Crystal  Symmetry  Case  Method  Remark  Result  measured
tetragonal SnHfO4  I4_1md  -  DFT (PBE)  -  static dielectric constant κ 19.3  -
cubic MgAl2  Fd-3m  -  DFT (PBEsol)  -  volume 18.5 Å³/atom  -
ordered GaSe0.75S0.25  -  two-dimensional crystal  r2SCAN meta-GGA  -  theoretical bandgap energy 2.48 eV  -
orthorhombic Sr3Ru2SnO9  Cmmm  -0.75% biaxial strain parallel to (001)  DFT (PBE)  -  average DOS within approximately ±0.4 eV of the Fermi level 0.304 states/eV per atom; spin polarization ratio near the Fermi energy -21.93 %; maximum site-projected spin moment 1.437 μB; average in-plane normal stress (+ tensile, − compressive) -2.800 GPa  -
rhombohedral VNbSiN  R3m  -  r2SCAN meta-GGA  -  average DOS within approximately ±0.2 eV of the Fermi level 0.898 states/eV per atom; mean Fermi speed 3.072 10⁵ m/s  -
trigonal TaWS2Se2  P3m1  under 2 GPa  DFT-LDA  -  volume 18.2 Å³/atom  -
tetragonal In5AlP6  P-4m2  -  HSE06 hybrid DFT  -  theoretical bandgap energy 1.84 eV  -
monoclinic PbTeO3  P2_1/m  uniaxial [010] strain of +2%  HSE06@PBE  -  theoretical bandgap energy 3.40 eV  -
trigonal GeBi3SbS7  P3m1  -  rev-vdW-DF2  -  theoretical direct band gap 0.535 eV  -
4H-SiC  -  initialized in the P63mc phase  DFT (PBE)  doubtful: it includes the strain energy of another functional's geometry  ΔE (vs. R3m phase) 0.14 meV atom⁻¹  -
cubic RbBr  Fm-3m  lattice parameters set to KBr values  DFT-LDA  -  electron effective mass 0.34 m_e  -
trigonal ordered In0.75Ga0.25Se0.5S0.5  P3m1  +3% biaxial strain parallel to (0001)  PBE+D3(BJ)  doubtful: the gap is so narrow that the bands may be inverted  electron effective mass 0.23 m_e  -
full-Heusler Co2FeAl  -  -  SCAN  -  mean Fermi speed 7.676 10⁵ m/s; maximum site-projected spin moment 2.861 μB  CoFe0.5Al0.5 (Pm-3m): ordered moment = 2.68 μB (film, 10 nm, for Fe, 300 K, XMCD sum rules)
tetragonal Hg2B  P4_2/mnm  -  DFT (PBE)  -  average DOS within approximately ±0.2 eV of the Fermi level 0.344 states/eV per atom  -
hexagonal MoC  P6_3/mmc  lattice parameters set to MoN values  DFT (PBE)  -  average DOS within approximately ±0.2 eV of the Fermi level 0.368 states/eV per atom; mean Fermi speed 3.914 10⁵ m/s  -
MoSeS  P-3m1  +3.6% biaxial strain in the (0001) plane, other dimensions held  PBE+D3(BJ)  -  lowest q = 0 optical phonon frequency ν_opt (minus sign if imaginary) 27.02 cm^-1  -
Na2Cd3Te4  P-43m  at 0.5 GPa  DFT (PBEsol)  -  lattice parameter a 6.672 Å; ρ_calc 4.997 g/cc; mean NN distance 2.882 Å; shortest center-to-vertex distance in the Na coordination polyhedron 2.876 Å; maximum first-shell Na–neighbour separation r_max 2.902 Å; ΔV/V -1.600 %  -
tetragonal YSc2N3  I4/mmm  -  r2SCAN meta-GGA  -  arithmetic mean of the Voigt and Reuss shear moduli 146.3 GPa; E_Hill 349.1 GPa; elastic modulus C11 387.5 GPa; elastic modulus C12 82.35 GPa; elastic modulus C13 97.79 GPa  -
monoclinic ordered ZrNbSi1.5Ge0.5  Pm  -  DFT (PBE)  -  ΔHf -0.69 eV/atom  -
rhombohedral InGaS3  R-3  uniaxial [0001] strain of -1.5%  r²SCAN+D3(BJ)  -  volume 19.8 Å³/atom  -
CrMoN2  P-3m1  on the lattice of WMoN2  DFT (PBE)  -  net spin moment 0.35 μ_B/atom  -
W2Re2SSe7  Pm  +2.4% uniaxial strain along [100]  r²SCAN+D3(BJ)  -  maximum first-shell S–neighbour separation r_max 2.397 Å; ⟨ε⊥⟩ -0.514 %  -
trigonal GaAlBN3  P3m1  -  PET-MAD-S 1.6 (machine-learned potential)  -  elastic modulus C44 110.5 GPa; Poisson's ratio from the Hill-averaged bulk and shear moduli 0.308; empirically predicted hardness HV 15.32 GPa; aggregate compressional wave velocity VP 9.044 km/s; isotropic aggregate VS 4.763 km/s; Debye temperature from elastic constants 755.2 K  -
rhombohedral ordered CdSn0.5Ge0.5O3  R3  +1% (0001) biaxial strain, out-of-plane dimension fixed  DFT (PBE)  -  mean NN distance 2.029 Å; shortest center-to-vertex distance in the Ge coordination polyhedron 1.936 Å; maximum first-shell Ge–neighbour separation r_max 1.987 Å  -